Calculated properties

| Formula | Space group | Case | Functional | Remark | Result | observed |
|---|---|---|---|---|---|---|
| orthorhombic inverse perovskite Ca3SiO | Pnma | under biaxial strain of +1% in the (010) plane, other dimensions fixed | HSE06 | - | computed Eg (direct) 0.637 eV; strain energy 1.865 meV/atom; mean in-plane normal stress in the tension-positive convention 1.540 GPa | unstrained Ca3SiO (Pnma): band gap = 0.87 eV (powder, diffuse reflectance) |
| triclinic C6H5FN2 | P-1 | at a pressure of 4.5 GPa | r2SCAN+D4 | doubtful | harmonic mean of the directional hole effective masses 3.474 m_0 | - |
| rhombohedral AgPt | R-3m | (0001) in-plane biaxial strain of -0.5% | EAM (force field) | - | atomic volume 15.6 Å³ per atom | - |
| cubic InCuIrTi | F-43m | - | optB88-vdW | - | mean density of states in a window of roughly ±0.2 eV centred on EF 0.864 states/eV per atom; mean Fermi speed 2.843 10⁵ m/s | - |
| tetragonal Cu2SrO4 | I4_1/a | +2.4% shear, axes [110] and [001] | r2SCAN | doubtful: two programs disagree under PBEsol | harmonic mean of the directional hole effective masses 5.613 m_0 | - |
| LaLuV2O8 | I-4m2 | -2.4% biaxial strain in the (100) plane | r2SCAN | - | electron effective mass m* 1.20 m_0 | - |
| AgCuSe2 | P21/c | - | LAK | - | mean density of states in a window of roughly ±0.2 eV centred on EF 0.342 states/eV per atom | - |
| cubic Ru7Ta | Fm-3m | - | PBEsol+DMFT | - | computed Eg 0.00 eV | - |
| PdNiIn2Bi | P3m1 | +2.25% biaxial strain in the (10-10) plane | HSE12s | - | computed Eg 0.00 eV | - |
| monoclinic NiCo3Fe | P2_1/m | - | EAM (force field) | without LO-TO splitting | highest Γ-point phonon frequency 312 cm⁻¹ | - |
| cubic AlCuAgMn | F-43m | (001) in-plane biaxial strain of -1% | LDA | - | mean density of states in a window of roughly ±0.2 eV centred on EF 0.348 states/eV per atom; mean Fermi speed 7.433 10⁵ m/s; DOS spin polarization near EF -5.37 %; maximum atom-resolved spin moment 3.326 μB; magnetocrystalline anisotropy energy (positive for an easy axis) -0.003 meV/atom; magnetocrystalline anisotropy energy density (positive for an easy axis) -0.034 MJ/m³ | - |
| cubic ZnPtTaLi | F-43m | - | r2SCAN | - | electron effective mass m* 0.34 m_0 | - |
| monoclinic ordered KTa0.5Nb0.5O3 | Cm | uniaxial strain ∥ [001]: -1% | r2SCAN | - | static dielectric constant κ 86.7 | KTa0.5Nb0.5O3 (alloy): static permittivity = 290 (at 12.5 GHz, 350 nm film on R-plane sapphire, resonant cavity) |
| monoclinic AuCuV10 | C2/m | +4.5% shear, axes [010] and [100] | mBEEF | - | mean density of states in a window of roughly ±0.4 eV centred on EF 1.044 states/eV per atom | - |
| monoclinic VNbMgO6 | Cm | - | B3PW91 | - | computed Eg 4.44 eV | - |
| cubic NbAlPb2O6 | Fm-3m | fixed Ba2AlNbO6 cell | PBEsol | - | harmonic mean of the directional hole effective masses 0.443 m_0; G_Hill 81.69 GPa; polycrystalline Young's modulus (Hill) 207.9 GPa; elastic stiffness c11 232.5 GPa; elastic stiffness c12 112.2 GPa | - |
| monoclinic Cu7Pt5 | Cm | (001) in-plane biaxial strain of +1.5% | vdW-DF-C09 | - | computed Eg 0.00 eV | - |
| cubic VKBr6 | F-43m | - | TASK | doubtful | harmonic mean of the directional hole effective masses 1.520 m_0 | - |
| MAX-phase GaMo2C | - | +4.5% shear, axes [1-100] and [11-20] | PET-OMAD-S (machine-learned potential) | - | strain energy 5.877 meV/atom; shear stress component 3.322 GPa | - |
| triclinic C4H10Br2CuN10 | P-1 | at a pressure of 4 GPa | r2SCAN+D3(BJ) | - | wavenumber of the lowest-lying optical phonon at the Brillouin zone centre (negative if imaginary) 71.20 cm⁻¹ | - |
| monoclinic C7H8N4S | P2_1 | - | r2SCAN+D3(BJ) | doubtful: the cell isn't fully relaxed | computed Eg 2.77 eV | - |
| tetragonal Cu2SrO2 | I4_1/amd | (110) in-plane biaxial strain of +1.5% | HSE06 | - | unit cell dimension a 5.491 Å; lattice constant c 9.982 Å; mass per unit volume 5.449 g/cm^3; mean nearest-neighbour distance 1.982 Å; smallest first-neighbour distance of strontium 2.498 Å; distance from Sr to its farthest first-shell neighbor 2.745 Å | unstrained Cu2SrO2 (I41/amd): a = 5.48, c = 9.82 Å, density = 5.54 g/cm³ (single crystal, X-ray density, X-ray diffraction) |
| tetragonal KGeO | I4/mmm | - | MACE-MPA-0 (machine-learned potential) | - | enthalpy of formation -1.00 eV per atom | - |
| cubic SnO2 | Fd-3m | - | HSE06+BSE | - | index of refraction n at a wavelength of 589 nm accounting for electron-hole attraction 1.925 | SnO2 (rutile, P42/mnm): refractive index = 2.006 |
| tetragonal Cu2AlIr3 | P4mm | - | PBEsol | - | mean density of states in a window of roughly ±0.2 eV centred on EF 0.762 states/eV per atom | - |
| monoclinic C9H3I2NO2S | C2/c | - | rVV10 | without LO-TO splitting | highest Γ-point phonon frequency 3183 cm⁻¹ | - |
| monoclinic W2Ta5 | C2/m | - | r2SCAN | - | θD^el 280.7 K | - |
| Ta2Sn3Te10 | P-3m1 | +1% biaxial strain in the (0001) plane | HSE06+D3(BJ) | - | computed Eg 0.00 eV | - |
| tetragonal IrLaAs | I4_1md | uniaxial strain ∥ [100]: -4.5% | PBEsol | doubtful: the average over energy may be far from the value at the Fermi level itself, and can even change the other way | mean density of states in a window of roughly ±0.2 eV centred on EF 0.541 states/eV per atom | - |
| tetragonal GaNi5Ti4 | P4/mmm | - | r2SCAN | doubtful | lattice constant c 14.65 Å | - |
| CuO2 | P42/mnm | - | LDA+U | - | mean density of states in a window of roughly ±0.2 eV centred on EF 0.798 states/eV per atom | - |
| monoclinic RuSi | P2_1/c | - | r2SCAN | - | mean density of states in a window of roughly ±0.2 eV centred on EF 0.479 states/eV per atom | - |